{"formula": "BiSbI6", "case": "sheet, +2% uniaxial strain along a shortest lattice vector, other dimensions held", "xc": "DFT-LDA", "electron effective mass [m₀]": 0.33}
{"formula": "PbHg2SeTe2", "sg": "Imm2", "xc": "DFT (PBEsol)", "electron effective mass [m₀]": 0.19}
{"formula": "Hf2Pt2S7Se", "sg": "Cm", "xc": "DFT (PBEsol)", "electron effective mass [m₀]": 0.41}
{"formula": "SrZrO3", "sg": "Pnma", "xc": "rev-vdW-DF2", "electron effective mass [m₀]": 0.68}
{"formula": "molybdenum disulphide (MoS2)", "case": "sheet, both in-plane lattice constants changed by +2.4%", "xc": "DFT-LDA", "electron effective mass [m₀]": 0.39}
{"formula": "NbW2ReSe8 (niobium tungsten rhenium selenide)", "sg": "Pmm2", "xc": "GFN1-xTB (tight binding)", "remark": "doubtful: it relaxed to a cell whose proportions differ from the given one's by over 8%", "electron effective mass [m₀]": 1.51}
{"formula": "Ge2SiN4", "sg": "Cc", "xc": "r2SCAN+D3(BJ)-ATM", "electron effective mass [m₀]": 0.30}
{"formula": "15R-zinc sulphide", "sg": "R3m", "xc": "mBJ", "electron effective mass [m₀]": 0.27, "measured": "ZnS (F-43m): electron mass = 0.2 m_e (infrared cyclotron resonance in pulsed fields)"}
{"formula": "ordered CdS0.5Se0.5", "sg": "I2_12_12_1", "xc": "DFT (PBEsol)", "electron effective mass [m₀]": 0.08}
{"formula": "La3AlO6 (lanthanum aluminum oxide)", "sg": "Pm", "xc": "DFT (PBEsol)", "remark": "doubtful: it relaxed to a cell whose proportions differ from the given one's by over 8%", "electron effective mass [m₀]": 0.97}
{"formula": "silicon dioxide (SiO2)", "sg": "C2/c", "case": "-2.25% [100] uniaxial strain", "xc": "r2SCAN meta-GGA", "electron effective mass [m₀]": 0.54, "measured": "SiO2 (amorphous): electron mass = 0.5 m_e (film, tunnelling effective mass, thermally grown thin oxide, Fowler-Nordheim tunnelling)"}
{"formula": "Sc2CH2", "sg": "I-4m2", "xc": "DFT (PBEsol)", "electron effective mass [m₀]": 2.04}
{"formula": "lithium indium tungstate (LiInW2O8)", "sg": "P2", "xc": "r2SCAN meta-GGA", "remark": "doubtful", "electron effective mass [m₀]": 2.30}
{"formula": "SnSi5C6", "sg": "R3", "xc": "GFN1-xTB (tight binding)", "electron effective mass [m₀]": 0.62}
{"formula": "GeTi2O6", "sg": "C2", "xc": "DFT (PBEsol)", "remark": "doubtful", "electron effective mass [m₀]": 1.66}
{"formula": "TiSnSi2O8", "sg": "C2", "xc": "r2SCAN meta-GGA", "remark": "doubtful: the cells may differ in a second way, such as a distortion that only some of them made, so their differences needn't come from the stated change", "electron effective mass [m₀]": 0.99}